Simulation summary

RbBaBr3 [R3c, no. 161] was studied in HSE06, where its calculated band gap equals 5.7 eV.

Within r2SCAN, BaMg2O3 [Immm, no. 71] is found to have a volume of 13 Å³/atom.

Within r2SCAN, YSb3Te6 [R3m, no. 160] is found to have a formation energy of -0.5 eV/atom.

the (111) ZrTi2Ni surface [Cmcm, no. 63] (NSP calculation) was studied in r2SCAN, where its work function equals 3.2 eV.

Within r2SCAN, the (111) surface of Cs2LiSbCl6 [Fm-3m] is found to have an ionization potential of 5.7 eV.

Within diffusion Monte Carlo on cohesion (with LDA's fixed nodes), B8 barium oxide is found to have a cohesive energy by diffusion Monte Carlo of 5.05 eV per atom. When BaO (Fm-3m) is measured, the cohesive energy is 5.04 eV per atom (with the zero-point motion left in, extrapolated to 0 K, from enthalpies of formation and atomisation).

Within r2SCAN, ordered CdSn0.5Ge0.5P2 [I-4, no. 82] is found to have an electronic permittivity by r2SCAN of 10.65.

monoclinic Ga2S3 [Cc] was studied in r2SCAN, where its shear modulus equals 27 GPa and its Young's modulus equals 65 GPa.

Within r2SCAN, Ba3In2O5Cl2 [I4/mmm, no. 139] is found to have a formation energy of -2.5 eV/atom.

V3(PO4)4 [P21/c] was studied in r2SCAN+U, where its calculated least direct gap equals 1.10 eV.

Within r2SCAN, lithium dihydrogen arsenate [Pna21, no. 33] is found to have a density of 2.72 g/cm³, an energy above competing phases of 5 meV/atom and a cohesive energy of 4.02 eV/atom.

Within r2SCAN, the (0001) TaOs3 surface [P63/mmc, no. 194] is found to have a surface energy of 2.6 J/m2.

Within r2SCAN+U+rVV10, rozenite (FeSO4·4H2O) is found to have a volume of 9 Å³/atom. In experiments on it, the volume is 9.04 Å³/atom (diffraction).

GdBiO3 [Pnma, no. 62] was studied in r2SCAN (remark: the magnetic order is undecided), where its magnetic moment equals 0.0 μB/atom.

Ruddlesden-Popper Ba2ZrO4 [I4/mmm, no. 139] was studied in HSE06, where its calculated band gap equals 4.6 eV.

MgZn2Se3 [Cmc21, no. 36] was studied in HSE06, where its calculated least direct gap equals 2.82 eV, its calculated band gap with spin-orbit coupling equals 2.69 eV, its density equals 4.48 g/cm³ and its energy above competing phases equals 9 meV/atom.

Within r2SCAN, GaAlAsP [R3m] is found to have a density of 3.90 g/cm³, an energy above competing phases of 32 meV/atom and a cohesive energy of 3.74 eV/atom.

Within r2SCAN+DMFT at 600 K, TmNiO3 [Pnma] (remark: 4f levels left out) is found to have a magnetic ions' share of the states at the poorer edge of that gap of 11 %.

Within the learned potential PET-OMATPES (at r2SCAN's structures), Ni2In-type MnNiGa is found to have a formation energy by a learned potential of -0.413 eV per atom and a pressure by a learned potential at DFT's cell of 0.7 GPa.

YMoO3 [Pnma, no. 62] was studied in r2SCAN+U, where its net moment per magnetic atom with spins free to turn equals 0.00 μB.

(C6H16O2N2)(HI2O6)(IO3) [P21] was studied in r2SCAN+rVV10, where its formation energy equals -0.5 eV/atom.

Within r2SCAN, double perovskite Sr2CaUO6 is found to have a formation energy of -3.4 eV/atom.

Within r2SCAN, the (150) BaSrAuN surface [Cmcm, no. 63] is found to have a surface energy of 0.5 J/m2.

MgBe2P2 [P-3m1, no. 164] was studied in AFQMC on cohesion (with the RPA's size correction), where its cohesive energy by AFQMC equals 3.73 eV per atom and its share of the cohesive energy that comes from correlation equals 37.8 %.